{"formula": "rhombohedral ordered Ga0.5Al0.5Sb(11-20)", "sg": "R3m", "case": "13.0 Å film", "xc": "HSE06@PBE", "calculated smallest direct gap [eV]": 1.388}
{"formula": "1T-HfS2", "xc": "PBE0@PBE", "calculated smallest direct gap [eV]": 3.460}
{"formula": "Li2O", "sg": "Fm-3m", "case": "(111) surface, 16.0 Å film", "xc": "GLLB-SC", "calculated smallest direct gap [eV]": 7.766}
{"formula": "wurtzite AgBr(11-20)", "sg": "P63mc", "case": "13.1 Å film", "xc": "PBE0+D3(BJ)", "calculated smallest direct gap [eV]": 3.450, "lab value": "bulk AgBr (phase not stated): smallest direct gap = 4.44 eV (4.2 K, exciton peak plus binding energy, optical absorption)"}
{"formula": "rhombohedral BiSbSe2Te", "sg": "R3m", "xc": "RPBE+D3", "calculated smallest direct gap [eV]": 0.535, "lab value": "BiSbSe2Te (tetradymite solid solution, R-3m): band gap = 0.3 eV (77 K, scanning tunneling spectroscopy)"}
{"formula": "trigonal ordered GaTe0.5Se0.5", "sg": "P-3m1", "case": "2D slab, 3 layers", "xc": "MS2", "calculated smallest direct gap [eV]": 1.214, "lab value": "GaTe0.5Se0.5 (alloy, monoclinic, C2/m): band gap = 1.8 eV (nanostructure, photoluminescence)"}
{"formula": "BiSb3Te6", "sg": "Cm", "xc": "PBE+D3(BJ)", "remark": "doubtful: the gap is so narrow that the bands may be crossed or inverted", "calculated smallest direct gap [eV]": 0.035, "lab value": "BiSb3Te6 (alloy, R-3m): band gap = 0.17 eV (FTIR absorption edge)"}
{"formula": "zinc-blende AlP(110)", "case": "3.9 Å film", "xc": "r2SCAN0", "calculated smallest direct gap [eV]": 4.155, "lab value": "bulk AlP (zincblende, F-43m): smallest direct gap = 3.63 eV (at zone centre, extrapolated to 0 K)"}
{"formula": "monoclinic Ge5SiAsP5", "sg": "Cm", "case": "2D slab, 3 layers", "xc": "r2SCAN+D3(BJ)", "calculated smallest direct gap [eV]": 1.212}
{"formula": "Al2PAs", "sg": "R3m", "case": "(11-20) surface, 7.9 Å film", "xc": "HSEsol", "calculated smallest direct gap [eV]": 2.242}
{"formula": "tetragonal Bi2O2Se(101)", "sg": "I4/mmm", "case": "3.7 Å film", "xc": "HSE06@PBE", "calculated smallest direct gap [eV]": 2.652}
{"formula": "rhombohedral MgZrN2 (magnesium zirconium nitride)", "sg": "R-3m", "case": "(11-20) facet, 4.8 Å film", "xc": "HSE06", "calculated smallest direct gap [eV]": 0.888}
{"formula": "monoclinic Cs6InAs3 (cesium indium arsenide)", "sg": "P21/m", "case": "(010) facet, 12.9 Å film", "xc": "r2SCAN", "calculated smallest direct gap [eV]": 0.492}
{"formula": "α-HGaO2(010)", "sg": "Pnma", "case": "6.0 Å film", "xc": "HSE06@PBE", "calculated smallest direct gap [eV]": 4.729, "lab value": "HGaO2 (Pnma): band gap = 4.9 eV (nanostructure, UV-vis absorption)"}
{"formula": "trigonal ordered In0.5Ga0.5P", "sg": "P3m1", "xc": "PBEsol", "calculated smallest direct gap [eV]": 0.416, "lab value": "In0.5Ga0.5P (alloy, F-43m): band gap = 1.9 eV (298 K, direct, random alloy (disordered Ga/In))"}
{"formula": "rhombohedral Sn4GeS3Te2", "sg": "R3m", "xc": "PBEsol", "remark": "doubtful: the gap is so narrow that the bands may be crossed or inverted", "calculated smallest direct gap [eV]": 0.137}
{"formula": "rhombohedral GaBP2(11-20)", "sg": "R3m", "case": "3.5 Å film", "xc": "GLLB-SC", "calculated smallest direct gap [eV]": 2.757}
{"formula": "tetragonal Ge(100)", "sg": "I4/mmm", "case": "10.3 Å film, hydrogen-capped", "xc": "AM05", "calculated smallest direct gap [eV]": 0.997}
{"formula": "α-LiAlO2", "xc": "r2SCAN", "calculated smallest direct gap [eV]": 7.226}
{"formula": "ZnTe", "sg": "P63mc", "case": "(10-10) surface, 11.1 Å film", "xc": "LDA", "calculated smallest direct gap [eV]": 1.379, "lab value": "bulk ZnTe (cubic, F-43m): band gap = 2.26 eV (300 K)"}
{"formula": "chalcopyrite CuAlSe2(110)", "case": "4.0 Å film", "xc": "RPBE", "calculated smallest direct gap [eV]": 2.630, "lab value": "bulk CuAlSe2 (I-42d): band gap = 2.6 eV"}
{"formula": "trigonal GaAlNP(11-20)", "sg": "P3m1", "case": "8.7 Å film", "xc": "r2SCAN+D3(BJ)", "calculated smallest direct gap [eV]": 1.099}
{"formula": "tetragonal ordered Sn0.5Ge0.5O2(001)", "sg": "I41/a", "case": "10.9 Å film", "xc": "HSE06@PBE", "calculated smallest direct gap [eV]": 2.649}
{"formula": "rhombohedral CdSiCTe(11-20)", "sg": "R3m", "case": "3.9 Å film", "xc": "LDA", "calculated smallest direct gap [eV]": 1.474}
{"formula": "rhombohedral TlBiTe2 (thallium bismuth telluride)", "sg": "R-3m", "xc": "PBE", "calculated smallest direct gap [eV]": 0.464}
{"formula": "rhombohedral Sr2Cl2BrI(11-20)", "sg": "R3m", "case": "7.2 Å film", "xc": "HSE06@PBE", "calculated smallest direct gap [eV]": 4.654}
{"formula": "β-Si3N4", "sg": "P63/m", "xc": "LDA", "calculated smallest direct gap [eV]": 4.346, "lab value": "Si3N4 (cubic spinel, Fd-3m): band gap = 4.8 eV (powder, soft X-ray absorption and emission spectroscopy)"}
{"formula": "trigonal Cu2GaAlO4 (copper gallium aluminum oxide)", "sg": "P-3m1", "xc": "HSE03", "calculated smallest direct gap [eV]": 3.687}
{"formula": "hexagonal WSi2", "sg": "P6222", "xc": "r2SCAN", "remark": "doubtful: the gap is so narrow that the bands may be crossed or inverted", "calculated smallest direct gap [eV]": 0.825}
{"formula": "trigonal MgZn2Se3 (magnesium zinc selenide)", "sg": "P3m1", "case": "(11-20) facet, 6.1 Å film", "xc": "HSE06", "calculated smallest direct gap [eV]": 3.203}
{"formula": "trigonal Ba2OS(11-20)", "sg": "P3m1", "case": "4.6 Å film", "xc": "HSE06@PBE", "calculated smallest direct gap [eV]": 3.053}
{"formula": "vacancy-ordered double perovskite Cs2TeCl6(111)", "case": "12.1 Å film", "xc": "HSE06@PBE", "calculated smallest direct gap [eV]": 3.635}